Calculated properties

formula  symmetry  case  functional  remark  highest phonon wavenumber at q = 0 (without LO–TO splitting) [1/cm]  experiment
1T-PtSe2  -  -  rev-vdW-DF2  without LO-TO splitting  213  -
tetragonal Ni4Au3  #139  -  r2SCAN meta-GGA  doubtful; without LO-TO splitting  256  -
Fe3CoPd4  C2/m  -  EAM (force field)  without LO-TO splitting  248  -
Mg6TiO8  Fm-3m  -1% uniaxial strain along [001]  r2SCAN meta-GGA  without LO-TO splitting  673  -
tetragonal Fe4Ni2GaPb  #115  -  SevenNet-l3i5 (machine-learned potential)  without LO-TO splitting  263  -
rhombohedral In4BP5  #160  -  PET-OMAD-S (machine-learned potential)  without LO-TO splitting  695  -
Sr4Ni3AuIn4  Pm  -  MACE-MPA-0 (machine-learned potential)  without LO-TO splitting  137  -
trigonal Mg3Pd4In2  #164  -  MACE-MPA-0 (machine-learned potential)  without LO-TO splitting  253  -
orthorhombic VFeCoNi  #47  -  DFT (PBEsol)  doubtful; without LO-TO splitting  289  -
orthorhombic CaB2Se4  #66  -  DFT (PBEsol)  without LO-TO splitting  718  -
cubic Zr2Ru6C  #225  -  DFT (PBEsol)  without LO-TO splitting  575  -
rhombohedral RbNa2Cu3P2  #166  -  PET-OMAD-S (machine-learned potential)  without LO-TO splitting  382  -
monoclinic C10H2Cl2O2S2  #14  at 8 GPa  rVV10  without LO-TO splitting  3249  -
NbCo2B4  Immm  -  DFT (PBEsol)  without LO-TO splitting  820  -
rhombohedral GaIn4AsBi4  #160  -  PET-OMat-S (machine-learned potential)  without LO-TO splitting  188  -
cubic MnCo15  #221  -  SevenNet-l3i5 (machine-learned potential)  without LO-TO splitting  270  -
monoclinic FeMn3Pd3  #8  -  PET-OMat-S (machine-learned potential)  not the ground state; without LO-TO splitting  248  -
Au4Li4Ge  I4/mmm  -  DFT (PBEsol)  without LO-TO splitting  383  -
UHg2  P6/mmm  -  MACE-MPA-0 (machine-learned potential)  without LO-TO splitting  117  -
orthorhombic CaInSn4  #71  -  MACE-MPA-0 (machine-learned potential)  doubtful: it relaxed to a cell whose proportions differ from the given one's by over 8%; without LO-TO splitting  153  -
BaMgAgGa  R3m  -  PET-OMAD-S (machine-learned potential)  without LO-TO splitting  263  -
tetragonal Ba2Lu2O5  #123  -  HISS+SOC  without LO-TO splitting  739  -
scheelite-type NaO4I  I41/a  +1% biaxial strain in the (001) plane, other dimensions held  DFT (PBEsol)  without LO-TO splitting  809  unstrained NaO4I (I41/a): highest zone-centre phonon 847.3 cm⁻¹ (powder, 293 K, Raman)
cubic Si3As4  #215  -4.5% uniaxial strain along [111], other dimensions held  r2SCAN meta-GGA  without LO-TO splitting  449  -